Simulation summary

We ran r2SCAN on NbVAsP (space group #11) and found that its bulk modulus is 126 GPa. When Cu18Zn2O15 (copper zinc oxide) (space group #5) is calculated with r²SCAN+rVV10, the bulk modulus is 141 GPa. In experiments on Sr3(PO4)2 (R-3m), the bulk modulus is 89.5 GPa (powder, room-temperature synchrotron XRD in multianvil press to 20 GPa). We ran r2SCAN on palmierite-type Sr3(PO4)2 and found that its bulk modulus is 96 GPa. When Zr2CoN (space group Cmcm) is calculated with r2SCAN, the bulk modulus is 163 GPa. We ran r²SCAN+rVV10 on GaGe3Sb (space group Imma) and found that its bulk modulus is 62 GPa. When MoSe2 (P63/mmc) is measured, the bulk modulus is 45.7 GPa. We ran r²SCAN+rVV10 on 2H-MoSe2 and found that its bulk modulus is 50 GPa. We ran r2SCAN on Sc2SbAs (space group #166) and found that its bulk modulus is 80 GPa. When takedaite (Ca3(BO3)2) is calculated with r2SCAN, the bulk modulus is 97 GPa. When ZrTaNb4Mn9Sn5 (space group #82) is calculated with r2SCAN, the bulk modulus is 113 GPa. We ran r2SCAN on antiperovskite Mn3HgN (space group #221) and found that its bulk modulus is 109 GPa. We ran r2SCAN on Al2(N3)3N (space group #166) and found that its bulk modulus is 11 GPa. We ran r²SCAN+rVV10 on LiAlTe2 (lithium aluminum telluride) (space group #122) and found that its bulk modulus is 32 GPa. When Fe5Sn intermetallic (space group #164) is calculated with r2SCAN, the bulk modulus is 148 GPa. When Mn8AsSe7 (space group #187) is calculated with PBEsol, the bulk modulus is 50 GPa. When FeCoGe4 (iron cobalt germanide) (space group #125) is calculated with r2SCAN, the bulk modulus is 114 GPa. When Li2Y2Ge2Mo9O24 (space group R3m) is calculated with r2SCAN, the bulk modulus is 69 GPa.